Simulation summary

HSE06 predicts that the (100) face of Cu2O (space group Cmcm) (film thickness 3.7 Å) has a theoretical direct band gap of 2.162 eV. As measured, bulk Cu2O (cuprite, Pn-3m) has a band gap of 2.17 eV.
HSE06 gives PtTi6Te2 (space group P-62m) an electronic DOS in a window of about ±0.2 eV centered on the Fermi energy of 0.405 states/eV per atom.